Calculated properties

ZnYCsTe3 [Cmcm] | PET-MAD-S 1.6 (machine-learned potential) | bulk modulus B 21 GPa
TiZrO4 (110) [Pmc21], 7.1-Å-thick slab | PBE (remark: doubtful: it includes the strain energy of another functional's geometry) | surface energy per unit area 0.41 J m⁻²
ReMoS4 [Cm], 2D sheet, thickness 1 layer | WC | work function φ 4.54 eV
NiSi [Pmmn], (010) surface, 8.1 Å film | PBEsol | near-Fermi-level density of states (DOS, window half-width ≈ 0.2 eV) 0.324 states/eV per atom
NiIr2RuSi8 [Cmmm] | vdW-DF-cx | near-Fermi-level density of states (DOS, window half-width ≈ 0.4 eV) 0.363 states/eV per atom
Pd | SevenNet-l3i5 (machine-learned potential) | longitudinal wave speed cL in a polycrystal 4.554 km/s | polycrystalline shear wave velocity 2.156 km/s | θD from elastic constants 289.9 K [observed: longitudinal speed of sound 4540 m/s (fcc, 293 K), transverse speed of sound 1900 m/s, or 1.9 km/s (fcc), Debye temperature 274 K (low-temperature value)]
orthorhombic MgGeN2 | PBE0@PBE | calculated VBM–CBM gap 4.75 eV [observed: MgGeN2 (Pna21): band gap 4.28 eV (film, optical transmittance)]
AlCuTi2 [Cmmm] | EAM (force field) | bulk modulus B 102 GPa